Calculated properties

PtSn4(110) surface (space group Ccce, #68), film 11.2 angstroms in thickness by r²SCAN+rVV10 → work function 4.26 eV [measured: PtSn4 (orthorhombic PtSn4, Ccce): work function 4.7 eV (film, (010) face, photoemission secondary electron cut-off)]
InGa2AlSb4 (space group R3m, #160), Sb_i^{0} defect, pure-element reservoirs, 32-atom supercell by PBEsol (remark: doubtful) → defect formation energy 2.38 eV
HfZrO4(010) surface (space group P21/m, #11), film 7.2 angstroms in thickness by HSE06@PBE → electron affinity 1.72 eV
ZnAlInSe4 (space group I-4, #82), Cu_i^{0} defect, pure-element reservoirs, 35-atom supercell by PBE+D3(BJ) (remark: doubtful: it includes the strain energy of another functional's geometry) → defect formation energy 0.99 eV
RbTlTe (space group Pnma, #62) by PBEsol → volume 40.7 Å³ per atom
ZrO2 (space group P42/nmc), (100) surface, 9.1 Å film by HSE06@PBE → ionization potential 6.25 eV
Li2AgIn2 (space group R3m, #160) by LDA (remark: doubtful: it includes the strain energy of another functional's geometry) → energy of formation -0.29 eV per atom
L10 NiFe(110) surface, film 14.0 angstroms in thickness by PBEsol → net moment 1.63 μB per atom
AlSb(100) surface (space group I-4m2, #119), film 13.7 angstroms in thickness by r2SCAN → work function 4.19 eV [measured: AlSb (zincblende, F-43m): work function 4.86 eV]
AlGaF6 (space group P4/mmm, #123) by PET-MAD-S 1.6 (machine-learned potential) → energy of mixing from AlF3 and GaF3 in the Pm-3m structure 8.211 meV/atom
BN (space group P-6m2, #187) by HSE06@PBE → calculated widest gap near the Fermi level 5.678 eV, calculated gap between filled and empty levels 5.678 eV [measured: optical gap 6.04 eV (deep-UV cryogenic micro-photoluminescence of the exciton)]
Hf2CSi (space group Pmn21), (100) surface, 4.8 Å film by r2SCAN → density of states within about 0.2 eV of the Fermi level 0.717 states/eV per atom
chalcopyrite AgInS2, In_Ag^{0} defect, 32 atoms/cell by HSEsol → calculated widest gap near the Fermi level 0.688 eV, calculated gap between filled and empty levels 0.156 eV, net spin moment of the cell 0.011 μB, largest spin moment on one atom 0.001 μB [measured: undoped AgInS2 (chalcopyrite, I-42d): band gap 1.9 eV]
InSb, V_Sb^{0} defect, 32-atom supercell, In-rich conditions by rSCAN (remark: doubtful: it includes the strain energy of another functional's geometry) → defect formation energy 2.43 eV
Ba2LaNbO6(010) surface (space group C2/m, #12), film 9.2 angstroms in thickness by PBE → mean distance to the nearest neighbour 2.171 Å, distance between the film's outermost nuclei 8.654 Å, shortest distance between two atoms 1.859 Å
BaPbHfZrO6 (space group Pmmm) by PBE (remark: doubtful) → mean electron mass 0.66 electron masses
PbCdI4 (space group R-3m, #166), Al_Pb defect, sublattice concentration 1/4 by vdW-DF (remark: doubtful) → net spin moment of the cell 1 μB, largest spin moment on one atom 0.385 μB
InAl2N3(11-20) surface (space group P3m1, #156), film 6.5 angstroms in thickness by LDA (remark: doubtful: it includes the strain energy of another functional's geometry) → surface energy 1.95 J/m²
B1 KF by PBEsol → volume 18.5 Å³ per atom [measured: volume 19.11 Å³/atom (diffraction)]
VOCl (space group Pmmn, #59), sheet, 2 monolayers by RPBE → work function 5.14 eV
Hf5C2N3 (space group C2/m, #12), W_Hf defect (site 3 of 3), dopant: W, 6.67% by PBE → density of states within about 0.4 eV of the Fermi level 0.237 states/eV per atom
CdZn4Te5(11-20) surface (space group R3m, #160), film 4.3 angstroms in thickness by PBEsol → electron affinity 3.11 eV
Sc2SeTe2 (space group R3m, #160), sheet, 2 monolayers by LDA → calculated smallest direct gap 0.897 eV
C(10-11) surface (space group R-3, #148), 13.4 Å film with H-terminated surfaces by WC → electron affinity 0.96 eV